Simulation summary

LuF3 (P-3m1), (10-10)-oriented surface, 9.9 Å thin film by PBE+D3(BJ) => conduction band minimum below the vacuum level 2.17 eV
CuPt-type In0.5Ga0.5As, Si_{Ga}, 1-in-7 replacement by r2SCAN meta-GGA => substitution energy E_sub 1.62 eV
ordered AlP0.25As0.75 (Amm2), V_{Al}^× (next to 3 As and 1 P), 64-site supercell by r2SCAN meta-GGA => theoretical largest spacing between adjacent energy levels near the Fermi level 1.449 eV, theoretical occupied-unoccupied gap 0.000 eV
Ti2CN (P4/mmm), (110) surface, 10.7 Å film by SevenNet-0 (machine-learned potential) => surface energy 1.65 J m-2
CuCo (P-3m1), (10-10)-oriented surface, 4.4 Å thin film by RPBE => D(E) averaged from about 0.2 eV below to about 0.2 eV above EF 0.878 states/eV per atom, spin polarization around the Fermi energy -68.23 %, maximum atom-resolved spin moment 1.826 μ_B
chalcopyrite CuInSe2 (I-42d), (110) surface, 6.2 Å film by PBE+D3 => ionization energy 5.14 eV [experiment: CuInSe2 (I-42d): ionisation energy = 5.65 eV (single crystal, (011) face, photoelectron spectroscopy)]
AlInTe3 (R-3), (0001)-oriented surface, 19.5 Å thin film by PET-MAD-S 1.6 (machine-learned potential) => surface energy 0.02 J m-2
Al2AgTi (P4/mmm), (110)-oriented surface, 8.1 Å thin film by r²SCAN+D3(BJ)-ATM => WF 4.35 eV
Zr2CSn MAX phase, (11-20)-oriented surface, 6.7 Å thin film by DFT (PBE) => WF 3.24 eV
NaAsF6 (Fm-3m), (001)-oriented surface, 4.0 Å thin film by DFT-LDA => conduction band minimum below the vacuum level 4.48 eV
Ga2NiPt (P4/mmm) by DFT (PBEsol) => E_form -0.45 eV atom⁻¹
Nb2PdS6 (C2/m), two-dimensional structure, number of layers: 2 by vdW-DF-cx => WF 5.70 eV
rhombohedral Bi2Se3 (R-3m), sheet, 1 layer by PBE0@PBE => theoretical Eg (direct) 2.347 eV [experiment: Bi2Se3 (tetradymite-type layered, R-3m): optical gap = 0.63 eV (few layers, film, 3 layers, optical absorption)]
Sb2Se2Te, Si substituting for Sb (next to 6 Se) in a sheet, under -1.6% of biaxial strain in its plane, 7.14% Si by DFT-LDA => vertical height h between the lowest and highest atoms 7.003 Å, avg. dopant–NN distance (6 neighbors) 2.616 Å, per-atom area change ΔA/A0 0.000 %
rocksalt PbSe by SCAN => theoretical bandgap energy 0.57 eV [experiment: band gap = 0.26 eV (halite, 298 K)]
Al6Pt2NiRu3 (Cmmm), (010)-oriented surface, 12.8 Å thin film by r2SCAN meta-GGA => surface energy 1.88 J m-2
BiNaS2 (Fdd2), (010)-oriented surface, 11.6 Å thin film by HSE06@PBE => ionization energy 5.14 eV
AgAsO2 (C2), (001)-oriented surface, 12.6 Å thin film by DFT (PBEsol) => theoretical bandgap energy 2.23 eV
Ge3N4 (I-43d), C substituting for N, 6.25% C by vdW-DF-C09 => net spin magnetisation per cell 1 μ_B, maximum atom-resolved spin moment 0.642 μ_B
BiNa3 (Fm-3m), (110)-oriented surface, 10.7 Å thin film by DFT (PBEsol) => WF 3.29 eV
TaNbN2 (P-6m2) by DFT-LDA => atomic volume 10.5 Å^3/atom
NiPdCo (P3m1) by MACE-MPA-0 (machine-learned potential) => shear modulus (VRH average) 87.51 GPa, E_Hill 227.3 GPa, elastic constant C11 319.7 GPa, elastic constant C12 139.2 GPa, elastic constant C13 105.8 GPa, elastic constant C33 351.6 GPa
ordered Mg0.5Cd0.5Te (I-42d), (110)-oriented surface, 6.9 Å thin film by DFT (PBEsol) => ionization energy 5.51 eV
NbAlO4 (Pbcn), (010)-oriented surface, 5.6 Å thin film by r²SCAN+rVV10 => conduction band minimum below the vacuum level 3.43 eV
Au3PtSr4As4 (P63/mmc) by MACE-MPA-0 (machine-learned potential) => atomic volume 25.0 Å^3/atom
Nowotny–Juza CdLiAs by DFT (PBE) (remark: doubtful) => longitudinal wave velocity of the polycrystalline aggregate 4.041 km/s, S-wave velocity of the polycrystalline material 2.290 km/s, θD^el 274.2 K
L12 NiFe3 (Pm-3m) by vdW-DF => D(E) averaged from about 0.2 eV below to about 0.2 eV above EF 1.346 states/eV per atom, Fermi velocity averaged over the Fermi surface 2.555 10⁵ m/s, spin polarization around the Fermi energy -1.24 %, maximum atom-resolved spin moment 2.108 μ_B
ordered Pt2Ge1.5Si1.5 (P-6m2), Pt_{i}^×, 30 atoms per supercell, pure elements as reference by PET-OMat-S (machine-learned potential) => formation energy 1.55 eV
AlGa2Sc3N6 (P3m1), Hg_{Ga} (site 1 of 2), 1-in-6 replacement by HSEsol => theoretical occupied-unoccupied gap 0.000 eV
ZnMg2O3 (Immm), (001)-oriented surface, 18.1 Å thin film by HSE06@PBE => conduction band minimum below the vacuum level 2.69 eV
AlGaInP3 (C2221), (110)-oriented surface, 5.3 Å thin film by r2SCAN meta-GGA => surface energy 0.97 J m-2
HfO2 (Pca21), (100) surface, 7.9 Å film by DFT (PBE) => average nearest-neighbor distance 2.009 Å, film thickness measured between the outermost atomic centers 7.401 Å, minimum atomic pair distance r_min 1.975 Å